zinc-blende boron phosphide, +3% (001) biaxial strain / PBE / calculated band-gap energy: 0.70 eV; vs experiment: unstrained BP (F-43m): band gap 2.1 eV (indirect)
BaCdF2Cl2 [R-3m] / HSE06@PBE / calculated band-gap energy: 5.34 eV
ordered Ge0.5Si0.5O2 [P-421m] / PBE / calculated band-gap energy: 2.65 eV
GeSi5 [Cm] / r2SCAN / calculated band-gap energy: 0.60 eV
Mo2Ti2CN3 [R3m] / TPSS / calculated band-gap energy: 0.00 eV
Cu3Si4O12 [Im-3] / PBEsol / calculated band-gap energy: 0.00 eV
Ba3BPO7 [P63mc] / r2SCAN / calculated band-gap energy: 3.87 eV
cobalt dibromide [P-3m1], FM / LDA+U (remark: doubtful: the run may have ended in a false, metastable or unconverged electronic or spin state) / calculated band-gap energy: 0.00 eV; vs experiment: CoBr2 (P-3m1): band gap 3.0 eV (film, 1 layer, scanning tunnelling spectroscopy)
Ba2SrZr3O9 [Pmm2] / vdW-DF-cx / calculated band-gap energy: 3.15 eV
WMo2N3 [Cmc21], +0.75% biaxial strain in the (001) plane / r2SCAN / calculated band-gap energy: 0.00 eV
ordered Sn0.5Si0.5O2 [C2221], -1% (001) biaxial strain / B3LYP / calculated band-gap energy: 5.06 eV
zinc-blende CdS [F-43m], -0.5% biaxial strain in the (110) plane / GW (G0W0@PBE) / calculated band-gap energy: 1.93 eV; vs experiment: unstrained CdS (sphalerite, F-43m): band gap 2.42 eV (298 K)